DFT results

Q: What does r2SCAN with independent particles and HSE06's gap, where absorption reaches 1 per μm give for defect chalcopyrite CdGa₂S₄ in I4̄ (at the r²SCAN equilibrium geometry)?
A: The calculated optical gap E_opt is 3.33 eV.
As measured, it has a band gap of 3.44 eV (298 K, direct; nature of gap disputed, absorption).

Task: estimate the G0W0 and the Wannier-Mott model, for the lowest exciton, which may be dark or indirect result for defect chalcopyrite Ga₂Se₄Zn (at the r²SCAN equilibrium geometry) (remark: with the binding by the Wannier–Mott model).
Answer: calculated optical gap E_opt 2.86 eV
In experiments on it, the band gap is 2.2 eV (defect chalcopyrite, 298 K, approximate).

Q: What does G0W0 and the Bethe-Salpeter equation, for the lowest exciton, which may be dark or indirect give for Al₁₄Ca₁₂O₃₃ in I4̄ (at the r²SCAN equilibrium geometry)?
A: The calculated optical gap E_opt is 3.36 eV.
In the lab, Al14Ca12O33 (I-43d) shows an optical gap of 5.0 eV (approximate value, undoped insulating).

Q: What does G0W0 and the Wannier-Mott model, for the lowest exciton, which may be dark or indirect give for SrSn2Se4 in Fdd2 (on the r2SCAN+rVV10 structure) (remark: it relaxed far from the starting structure; with the binding by the Wannier–Mott model)?
A: The calculated optical gap E_opt is 2.11 eV.

Q: What does r2SCAN+rVV10 with independent particles and HSE06's gap, where absorption reaches 1 per μm give for BaGa4Se7 in Pc (on the r2SCAN+rVV10 structure)?
A: The calculated optical gap E_opt is 2.79 eV.
As measured, BaGa4Se7 (Pc) has a band gap of 2.73 eV.

Q: What does r2SCAN+rVV10 with independent particles and HSE06's gap, where absorption reaches 1 per μm give for Tl2BiP2S7 in C2/c (on the r2SCAN+rVV10 structure) (remark: by direct transitions alone, 0.18 eV above the indirect gap)?
A: The calculated optical gap E_opt is 2.96 eV.

Q: What does G0W0 and the Wannier-Mott model, for the lowest exciton, which may be dark or indirect give for Li2In2SiSe6 in Cc (on the r2SCAN+rVV10 structure) (remark: with the binding by the Wannier–Mott model)?
A: The calculated optical gap E_opt is 2.91 eV.
In experiments on Li2In2SiSe6 (Cc), the band gap is 2.54 eV (powder).

Q: What does r2SCAN with independent particles and HSE06's gap, where absorption reaches 1 per μm give for rock-salt NaF in Fm-3m (on the r2SCAN structure)?
A: The calculated optical gap E_opt is 8.64 eV.
In the lab, NaF (Fm-3m) shows a band gap of 11.5 eV (approximate).

Task: estimate the r2SCAN+rVV10 with independent particles and HSE06's gap, where absorption reaches 1 per μm result for CsDyTe₃Zn in Cmcm (geometry optimized at the r²SCAN+rVV10 level) (remark: 4f levels left out).
Answer: calculated optical gap E_opt 2.23 eV
When it is measured, the band gap is 2.12 eV (orthorhombic, approximate).

Q: What does r2SCAN with independent particles and HSE06's gap, where absorption reaches 1 per μm give for scheelite-type F₄GdLi (at the r²SCAN equilibrium geometry)?
A: The calculated optical gap E_opt is 10.07 eV.

Q: What does r2SCAN+rVV10 with independent particles and HSE06's gap, where absorption reaches 1 per μm give for K3Ta2AsSe11 in Cc (on the r2SCAN+rVV10 structure) (remark: by direct transitions alone, 0.05 eV above the indirect gap)?
A: The calculated optical gap E_opt is 2.02 eV.

Q: What does G0W0 and the Bethe-Salpeter equation, for the lowest exciton, which may be dark or indirect give for RbInS2 in C2/c (on the r2SCAN+rVV10 structure)?
A: The calculated optical gap E_opt is 3.65 eV.

Task: estimate the G0W0 and the Bethe-Salpeter equation, for the lowest exciton, which may be dark or indirect result for Bi₂O₅Sr₂ in Pnma (at the r²SCAN equilibrium geometry).
Answer: calculated optical gap E_opt 3.36 eV

Q: What does r2SCAN with independent particles and HSE06's gap, where absorption reaches 1 per μm give for Bi₃ClO₄ in C2/c (at the r²SCAN equilibrium geometry)?
A: The calculated optical gap E_opt is 3.73 eV.
In the lab, Bi3ClO4 (C2/c) shows an optical gap of 2.79 eV (at an unstated temperature, on a powder).

Task: estimate the G0W0 and the Bethe-Salpeter equation, for the lowest exciton, which may be dark or indirect result for CsErSe₃Zn in Cmcm (geometry optimized at the r²SCAN+rVV10 level) (remark: 4f levels left out).
Answer: calculated optical gap E_opt 3.51 eV
Measurements on it find an optical gap of 2.56 eV (for the face normal to the 10.9 Å axis, at an unstated temperature, by optical absorption, on a single crystal).

Task: estimate the r2SCAN with independent particles and HSE06's gap, where absorption reaches 1 per μm result for B₆Ba₂H₄O₁₃ in P2₁ (at the r²SCAN equilibrium geometry).
Answer: calculated optical gap E_opt 7.88 eV

Q: What does r2SCAN with independent particles and HSE06's gap, where absorption reaches 1 per μm give for wakefieldite (O₄VY) (at the r²SCAN equilibrium geometry)?
A: The calculated optical gap E_opt is 4.85 eV.
Experiment gives it an optical gap of 3.7 eV (powder, 295 K, inflection point of the photoluminescence excitation edge).

Q: What does G0W0 and the Wannier-Mott model, for the lowest exciton, which may be dark or indirect give for jalpaite Ag₃CuS₂ (at the r²SCAN equilibrium geometry) (remark: with the binding by the Wannier–Mott model)?
A: The calculated optical gap E_opt is 0.89 eV.
Measurements on Ag3CuS2 (I41/amd) find a band gap of 1.05 eV (jalpaite, 298 K, direct).

Q: What does r2SCAN with independent particles and HSE06's gap, where absorption reaches 1 per μm give for Cu₆La₄MnS₁₀ in P1̄ (at the r²SCAN equilibrium geometry)?
A: The calculated optical gap E_opt is 2.67 eV.

Q: What does G0W0 and the Wannier-Mott model, for the lowest exciton, which may be dark or indirect give for Ba₅In₄S₇Te₄ in Imm2 (geometry optimized at the r²SCAN+rVV10 level) (remark: with the binding by the Wannier–Mott model)?
A: The calculated optical gap E_opt is 2.50 eV.
Measurements on Ba5In4S7Te4 (Imm2) find a band gap of 2.13 eV (optical absorption edge).

Task: estimate the r2SCAN with spin-orbit coupling, by independent particles and with the shift to HSE06's gap, where absorption reaches 1 per μm result for rock salt BaS in Fm3̄m (geometry optimized at the r²SCAN+rVV10 level) (remark: by direct transitions alone, 0.10 eV above the indirect gap).
Answer: calculated optical gap E_opt 3.17 eV
Measurements on it find a band gap of 3.78 eV.

Task: estimate the r2SCAN+rVV10 with independent particles and HSE06's gap, where absorption reaches 1 per μm result for tetragonal STl in I4/mcm (geometry optimized at the r²SCAN+rVV10 level) (remark: by direct transitions alone, 0.76 eV above the indirect gap).
Answer: calculated optical gap E_opt 1.83 eV
When it is measured, the band gap is 0.94 eV (thermal gap from electrical transport).

Q: What does r2SCAN+rVV10 with independent particles and HSE06's gap, where absorption reaches 1 per μm give for orthorhombic perovskite BaS₃Zr (geometry optimized at the r²SCAN+rVV10 level)?
A: The calculated optical gap E_opt is 1.90 eV.
Measurements on BaS3Zr (Pnma) find a band gap of 1.78 eV (powder, diffuse reflectance).

Q: What does r2SCAN with independent particles and HSE06's gap, where absorption reaches 1 per μm give for CuFeS₂ in I4̄2d (at the r²SCAN equilibrium geometry) (remark: by direct transitions alone, 0.13 eV above the indirect gap)?
A: The calculated optical gap E_opt is 1.71 eV.
When it is measured, the band gap is 0.53 eV (chalcopyrite).